First-principles data

GGA-PBEsol run on YAlN2 in P4/mmm (remark: without LO-TO splitting) finished: highest zone-center phonon = 609 cm⁻¹
GGA-PBE run on tungsten phosphide in P-6m2, ε_[11-20] = +1%, uniaxial finished: volume = 14.7 Å³ per atom; vs measured: unstrained WP (Pnma): volume = 14.39 Å³/atom (diffraction)
GFN1-xTB (tight binding) run on W3MoS3Se5 in Cm, -0.8% biaxial strain in the (100) plane finished: calculated smallest direct gap = 1.563 eV
MACE-MPA-0+D3(BJ) (machine-learned potential) run on TiSiC2 in P3m1, under biaxial strain of -0.5% in the (11-20) plane finished: energy relative to the unstrained cell = 0.558 meV/atom, mean in-plane stress, positive in tension = -1.577 GPa
GLLB-SC run on WCu2S2Se2, 2D sheet, biaxially strained in plane by +0.8% finished: hole mass (harmonic mean over directions) = 0.518 m_e
GGA-PBEsol run on Sr2TiSnO6 in Pmm2, at 7.5 GPa finished: lattice constant a = 3.930 Å, lattice constant b = 7.825 Å, lattice constant c = 3.937 Å, density = 6.005 g/cm³, mean distance to the nearest neighbour = 2.081 Å, shortest distance from Sn to its first shell of neighbours = 1.965 Å
PBE+D3(BJ) run on titanium tin sulfide TiSnS4 in P3m1, pressurized to 1.5 GPa finished: calculated band gap = 0.22 eV
WC run on Ag-Cu-Sn compound Ag2CuSn in P3m1 (remark: doubtful) finished: density of states within about 0.2 eV of the Fermi level = 0.307 states/eV per atom
GGA-PBEsol run on chromium niobium sulfide CrNbS4 in Cmmm, without spin polarization finished: volume = 17.6 Å³ per atom
r²SCAN run on indium aluminum nitride InAlN2 in Pmc21, under biaxial strain of +2.4% in the (001) plane finished: volume = 13.2 Å³ per atom
Stillinger-Weber (force field) run on Cd6SSe2Te3 in Cm (remark: without LO-TO splitting) finished: highest zone-center phonon = 341 cm⁻¹
rev-vdW-DF2 run on Ni2OSBr2 in Pmm2 finished: volume = 18.5 Å³ per atom